Within GGA-PBE, Ge3O8Zr [C222, #21] (ε_biax = -1% in the (100) plane) (remark: doubtful) is found to have a hole eff. mass (directional harmonic avg.) of 2.893 m0. Within r²SCAN, BaCaO6Zr2 [Amm2, #38] is found to have a heat of formation of -3.5 eV per atom. Within LDA, TlCl [F-43m] is found to have a mean atomic volume of 41 Å³ per atom. Measurements on TlCl (Pm-3m) find a volume of 29.68 Å³/atom (diffraction). Within GFN1-xTB (tight binding), SbB7N8 [Cm] (+0.75% uniaxial strain along [010]) is found to have a strain energy of 1.234 meV atom⁻¹ and a tension-positive uniaxial stress of 4.795 GPa. ordered W0.5Mo0.5S2 [P-6m2, #187] (at p = 6 GPa) was studied in PBE+D3(BJ), where its cell parameter a equals 3.104 Å, its cell length c equals 11.51 Å, its density equals 7.056 g/cc, its average distance from each atom to its closest neighbor equals 2.385 Å, its shortest bond length from S to its first coordination sphere equals 2.380 Å and its first-shell S bond distance (max.) equals 2.390 Å. Al12MoTa2W [Pmmm, #47] (+4.5% shear, axes [001] and [010]) was studied in GGA-PBEsol, where its strain energy equals 10.28 meV atom⁻¹ and its τ equals 4.814 GPa. Within GGA-PBE, Al2LaO6Y [R32, #155] is found to have a heat of formation of -3.2 eV per atom. Within LDA, LaMnSi [P4/nmm] (spins alternating (001) planes) is found to have a DOS within ~0.4 eV of EF of 0.996 states/eV per atom and a maximum site-projected spin moment of 1.654 μ_B. Experimentally, LaMnSi (P4/nmm) has an ordered moment of 3.27 μB (for Mn, at 1.4 K, by neutron diffraction, on a polycrystal). Within GGA-PBEsol, LiHg2Al2 [P4/nmm] (remark: doubtful) is found to have a DOS within ~0.2 eV of EF of 0.376 states/eV per atom. B2CoFe [P2_1/m, #11] (ε_[001] = +3%, uniaxial) was studied in GGA-PBEsol, where its mean atomic volume equals 8 Å³ per atom. Mg5O6Zn [C2/m, #12] (ε_biax = -1% in the (001) plane) was studied in GGA-PBE, where its first-shell Zn bond distance (max.) equals 2.157 Å and its lattice strain Δd/d0 of the (001) planes equals 0.486 %. Within PET-OMat-S (machine-learned potential), nickelphosphide (Ni3P) is found to have a mean atomic volume of 11 Å³ per atom. Experimentally, it has a volume of 10.98 Å³/atom (diffraction).